DFT results

We ran PBEsol on ordered In0.8Ga0.2P (space group Imm2) (remark: doubtful) and found that its direction-averaged optical dielectric constant is 11.64 and its long-wavelength refractive index n∞ averaged over polarisation directions is 3.412. When ordered Li2Se0.75S0.25 (space group Pm-3m) is calculated with PBE, the direction-averaged optical dielectric constant is 4.204, the long-wavelength refractive index n∞ averaged over polarisation directions is 2.050 and the birefringence Δn (ne − no) is 0.000. We ran PBEsol on a neutral As vacancy in Ga2NAs (space group P3m1) (36-atom cell, from the pure elements) and found that its ΔEf is 0.22 eV. We ran SCAN on a (001)-oriented film of TiSi2 (roughly 9 Å in thickness, outermost Ti sites occupied by Ta) and found that its electron work function is 4.25 eV. We ran rVV10 on a sheet of ZrSnSe4 (space group P2/m) (2 layers) and found that its electron work function is 5.94 eV. When ordered In0.5Ga0.25Al0.25N (11-20) (space group P3m1) (thickness t = 5.1 Å) is calculated with HSE06@PBE, the theoretical Eg^dir is 1.568 eV. We ran PBEsol on a substitutional gold impurity at the cobalt site (Au_Co) in Co4MoTa (space group F-43m) (1 out of 16) and found that its D(E) averaged from about 0.4 eV below to about 0.4 eV above EF is 1.511 states/eV per atom. We ran PBEsol on L10 AgAu (space group P4/mmm) and found that its D(E) averaged from about 0.4 eV below to about 0.4 eV above EF is 0.262 states/eV per atom, its Drude ħω_p (rms average over x, y and z) is 8.391 eV, its free-carrier plasma energy in the ab plane is 8.392 eV, its intraband plasma frequency ωp (E ∥ c) is 8.390 eV, its mean ρ0 × λ over crystal directions is 9.335 10⁻¹⁶ Ω m² and its product of resistivity and electron mean free path in the ab plane is 9.123 10⁻¹⁶ Ω m². Experimentally, Au0.5Ag0.5 (alloy, Fm-3m) has a plasma energy of 9.02 eV (film, Drude term of a Drude plus two-critical-point model). We ran SevenNet-l3i5 (machine-learned potential) on FeRhGe (space group P-62m) and found that its atomic volume is 14.5 Å3/atom. When ordered GeTe0.5Se0.5 (space group Pmc2_1) is calculated with rev-vdW-DF2, the bulk modulus is 28 GPa. In the lab, GeTe0.5Se0.5 (alloy, R3m) shows a bulk modulus of 43 GPa (synchrotron powder XRD in a diamond anvil cell). We ran LDA on a two-dimensional crystal of SnSb2Te4 (space group R-3m) (2 layers thick) and found that its theoretical Eg^dir is 0.329 eV. We ran r2SCAN+rVV10 on a neutral Si-on-Ru antisite in RuNiGeSi (space group P21) (32-atom cell, from the pure elements) and found that its ΔEf is 3.63 eV. When P substituting for S in wurtzite ZnS (space group P63mc) (1 in 18) is calculated with mBJ, the total magnetization of the cell is 1 μ_B and the largest local spin magnetic moment μ_spin is 0.279 μ_B. When the (11-20) surface of ZrRuN2 (space group R-3m) (6.6 Å film) is calculated with PBEsol, the electron work function is 3.89 eV. We ran PET-OMat-S (machine-learned potential) on the (001) surface of rock-salt VC (space group Fm-3m) (6.2 Å film) and found that its specific surface energy is 1.08 J/m^2. In the lab, VC (Fm-3m) shows a mean surface energy of 1.35 J/m². When ordered Ge2Sn0.5Si0.5N4 (space group Pm) is calculated with PBE+D3(BJ), the electron effective mass m* is 0.26 mₑ.